Computed values

Q: What does DFT-r2SCAN give for a neutral V_{Sn} center in SnGeSi3 (space group C2/m, #12) (30 atoms per supercell, pure elements as reference) (remark: doubtful: it includes the strain energy of another functional's geometry)?
A: The formation energy is 1.82 eV.

Task: estimate the DFT-r2SCAN result for a Pd_{Cu} center (site 2 of 2) in Cu3Al (space group I4/mmm, #139) (x_Pd = 16.7%).
Answer: electronic DOS in a window of about ±0.4 eV centered on the Fermi energy 0.301 states/eV per atom

Q: What does r²SCAN+D3(BJ) give for a Se_{S} center in K2MoO3S (space group P-1, #2) (1 of 4 replaced) (remark: doubtful: it includes the strain energy of another functional's geometry)?
A: The energy of substitution is 0.50 eV.

Q: What does mBEEF give for a (0 1 0) slab of CoPTe (space group P21/c, #14) (5.8 Å slab)?
A: The calculated band-gap energy is 0.36 eV.

Task: estimate the revTPSS result for a neutral V_{Sb} center in Ga2Al3P3Sb2 (space group Imm2, #44) (30 atoms per supercell, pure elements as reference) (remark: doubtful: it includes the strain energy of another functional's geometry).
Answer: formation energy 2.73 eV

Task: estimate the HSEsol result for a (1 1 0) slab of IrGaGe2 (space group Cmcm, #63) (7.1 Å slab) (remark: doubtful).
Answer: work function 4.50 eV

Q: What does r²SCAN+rVV10 give for ScCo2 (space group P63/mmc) (remark: doubtful: it includes the strain energy of another functional's geometry)?
A: The formation energy is -0.30 eV atom⁻¹.
In experiments on ScCo2 (Fd-3m), the formation enthalpy is -97.49 kJ/mol (powder, direct synthesis calorimetry).

Q: What does DFT (LDA) give for a (0 1 0) slab of InAl3P3As (space group Cm, #8) (9.9 Å slab)?
A: The calculated direct gap E_g,dir is 1.224 eV.

Q: What does r²SCAN+SOC give for a (0001) slab of Ti2VMo2 (space group R-3m, #166) (9.0 Å slab)?
A: The electronic DOS in a window of about ±0.2 eV centered on the Fermi energy is 1.172 states/eV per atom.

Task: estimate the DFT-r2SCAN result for a neutral H_{i} center in Sc2Te (space group I4/mmm, #139) (supercell of 30 atoms, under scandium-rich conditions).
Answer: formation energy -0.76 eV

Task: estimate the DFT-r2SCAN result for a neutral Cu_{i} center in Na6OTe2 (space group P-3m1, #164) (supercell size: 27 atoms).
Answer: M_tot per cell 0.926 μ_B and largest local magnetic moment (spin contribution) 0.023 μ_B

Task: estimate the DFT-HSE06 result for the (100) surface of SrNiGeN (space group P4/nmm) (3.8 Å film) (remark: doubtful: it includes the strain energy of another functional's geometry).
Answer: specific surface energy 1.04 J m-2

Q: What does HISS give for a neutral Mn-on-Al antisite in Mn4AlGe (space group Pmc21) (24-atom cell)?
A: The electronic DOS in a window of about ±0.4 eV centered on the Fermi energy is 0.338 states/eV per atom, the spin polarization ratio near the Fermi energy is -33.61 %, the M_tot per cell is 65.69 μ_B and the largest local magnetic moment (spin contribution) is 4.136 μ_B.

Task: estimate the MS-PBEl result for Sc4C2SbTe (space group P-6m2, #187).
Answer: electronic DOS in a window of about ±0.4 eV centered on the Fermi energy 0.311 states/eV per atom

Q: What does DFT-PBEsol give for Ta3Nb2Fe (space group Cmmm)?
A: The net spin moment is 0.03 μ_B/atom.

Task: estimate the DFT-PBEsol result for CrWMn2Rh12 (space group I4/mmm, #139).
Answer: volume 13.4 Å3/atom

Task: estimate the DFT-PBEsol result for Ru3PtAl4 (space group R-3m, #166).
Answer: electronic DOS in a window of about ±0.2 eV centered on the Fermi energy 0.396 states/eV per atom, Voigt–Reuss–Hill shear modulus 126.8 GPa, isotropic Young's modulus in the Voigt–Reuss–Hill (VRH) scheme 319.1 GPa, elastic stiffness coefficient c11 390.2 GPa, elastic stiffness coefficient c12 137.8 GPa and elastic stiffness coefficient c13 133.5 GPa

Task: estimate the r²SCAN+rVV10 result for a neutral V_{Se} center (site 4 of 6) in TaWMoSe6 (space group Cm, #8) (supercell size: 27 atoms).
Answer: electronic DOS in a window of about ±0.4 eV centered on the Fermi energy 0.368 states/eV per atom

Q: What does DFT-PBEsol give for a Ti_{Te} center (4-fold site) in Ga2Te5 (space group I4/m, #87) (1 of 40 replaced)?
A: The M_tot per cell is 2 μ_B and the largest local magnetic moment (spin contribution) is 1.516 μ_B.

Task: estimate the DFT-PBEsol result for Li substituting for Al in ScAlO3 perovskite (space group Pnma) (1 in 8) (remark: doubtful).
Answer: energy of substitution 7.18 eV

Q: What does PBEsol+DMFT give for a (0 1 0) slab of Ba2CoB2O6 (space group C2/m, #12) (7.9 Å slab) (remark: not the ground state)?
A: The largest lasting magnetic moment of any d shell in the paramagnetic regime is 2.901 μ_B and the maximum instantaneous local moment of a d shell is 2.919 μ_B.

Q: What does rigid-ion Morse (force field) give for Zn4SiGe3O12 (space group R3, #146)?
A: The K_0 is 237 GPa.

Q: What does DFT-r2SCAN give for a H_{O} center (site 1 of 3) in theta-Al2O3 (x_H = 4.17%)?
A: The M_tot per cell is 1 μ_B and the largest local magnetic moment (spin contribution) is 0.086 μ_B.

Q: What does PET-OMat-S (machine-learned potential) give for Sr6GeN2 (space group C2/m, #12)?
A: The lowest zone-center optical phonon frequency (negative if imaginary) is 53.36 cm-1.